Task: estimate the optB88-vdW result for PdZnF6 [R-3, No. 148].
Answer: volume 12 Å³/atom
Experiment gives it a volume of 12.10 Å³/atom (diffraction).

Task: estimate the DFT-PBEsol result for Al2SbAs [P4/mmm, No. 123].
Answer: volume 21 Å³/atom

Task: estimate the hybrid DFT (HSE06) result for Na2Ba2BiSb [P-4m2, No. 115].
Answer: volume 42 Å³/atom

Q: What does r2SCAN+rVV10 give for BaNi3 [R-3m, No. 166]?
A: The volume is 19 Å³/atom.

Q: What does DFT (r2SCAN) give for Ta2V2CN3 [Pm, No. 6]?
A: The volume is 10 Å³/atom.

Task: estimate the rVV10 result for HOF [P212121] (at 4 GPa).
Answer: volume 8 Å³/atom

Q: What does DFT-PBEsol give for In2Al3N5 [R3m, No. 160] ((0001) plane strained biaxially by +1%)?
A: The volume is 13 Å³/atom.

Q: What does rVV10 give for Zn3InAlS6 [R3m, No. 160]?
A: The volume is 21 Å³/atom.

Task: estimate the GFN1-xTB (tight binding) result for SnGe [Pmna, No. 53] (-1% uniaxial deformation along [010]).
Answer: volume 28 Å³/atom

Q: What does DFT (r2SCAN) give for Ag2In4Ni2Bi3Sb [C2]?
A: The volume is 22 Å³/atom.

Q: What does PET-OMat-S (machine-learned potential) give for ScIn2GaO6 [P-6m2, No. 187]?
A: The volume is 13 Å³/atom.

Q: What does SevenNet-0 (machine-learned potential) give for HfSnO4 [Cmmm, No. 65] ((001) plane strained biaxially by +0.5%)?
A: The volume is 13 Å³/atom.

Task: estimate the PET-OMAD-S (machine-learned potential) result for BaCaAuAs [F-43m, No. 216].
Answer: volume 27 Å³/atom

Task: estimate the GFN1-xTB (tight binding) result for InGa3N3As [Cm] (+1% biaxial strain in the (010) plane).
Answer: volume 16 Å³/atom

Q: What does DFT (r2SCAN) give for Ta2WMoC4 [Pmm2, No. 25]?
A: The volume is 11 Å³/atom.

Task: estimate the hybrid DFT (HSE06) result for Y3Rh2Ag [P4/mmm, No. 123] ((001) plane strained biaxially by -1.5%).
Answer: volume 21 Å³/atom

Task: estimate the BEEF-vdW result for HfTiSe2Te2 [P-3m1].
Answer: volume 27 Å³/atom

Task: estimate the DFT (LDA) result for Nb2PdSi2 [Immm] (+1.5% uniaxial strain along [100]).
Answer: volume 15 Å³/atom

Task: estimate the hybrid DFT (HSE06) result for Ta2NbRu6Pt3 [C2/m, No. 12] (at 2 GPa).
Answer: volume 14 Å³/atom

Q: What does DFT (LDA) give for alpha-titanium [P63/mmc, No. 194]?
A: The volume is 16 Å³/atom.
Measurements on Ti (P63/mmc) find a volume of 17.66 Å³/atom (diffraction).

Q: What does PET-OMAD-S (machine-learned potential) give for CrIr [Pmma, No. 51]?
A: The volume is 13 Å³/atom.

Q: What does DFT-PBEsol give for CsLiCd3O4 [Cm, No. 8]?
A: The volume is 16 Å³/atom.

Task: estimate the PET-OMat-S (machine-learned potential) result for MoInZn2 [P4/mmm, No. 123].
Answer: volume 18 Å³/atom

Task: estimate the hybrid DFT (HSE06) result for Ni2AlGa [P4/mmm, No. 123].
Answer: volume 12 Å³/atom